Simulation summary

| compound | space group | case | functional | remark | result | experiment |
|---|---|---|---|---|---|---|
| Ce2CoAgIn | Pmc21 | +2% biaxial strain in the (100) plane | PBE | - | DOS within ~0.2 eV of EF 1.906 states/eV per atom; spin polarisation of the electronic states near the Fermi level 19.41 %; maximum site-projected spin moment 0.215 μ_B; E_strained − E_unstrained 4.109 meV atom⁻¹; average in-plane stress (tensile positive) 1.512 GPa | - |
| hexagonal Ba₂H₃NO₆ | P6̄2m, hexagonal | - | LDA | doubtful: it includes the strain energy of another functional's geometry | formation energy from the elements -1.8 eV atom⁻¹ | - |
| β-cristobalite SiO₂ | Fd3̄m, cubic | uniaxial [001] strain of +1.2% | PBE | doubtful | orientationally averaged effective hole mass (harmonic average) 1.404 mₑ | - |
| tetragonal TiHfPb₂O₆ | P4mm, tetragonal | - | mBJ | doubtful | conduction-band effective mass 1.12 mₑ | - |
| tetragonal Au₃GdGe | P4/nmm, tetragonal | - | PBE+U | - | a-axis lattice constant 6.070 Å; c-axis length 5.718 Å | - |
| orthorhombic SbSI | Pnma, orthorhombic | Pnma symmetry before optimization | PET-OMAD-S+D3(BJ) (machine-learned potential) | - | volume 26 Å³/atom | volume = 29.73 Å³/atom (diffraction) |
| rhombohedral CdPbSSe | R3m, rhombohedral | - | mBJ | - | calculated energy band gap 1.3 eV | - |
| Si3GeSn2 | I-4m2 | - | GFN1-xTB (tight binding) | - | volume 26 Å³/atom | - |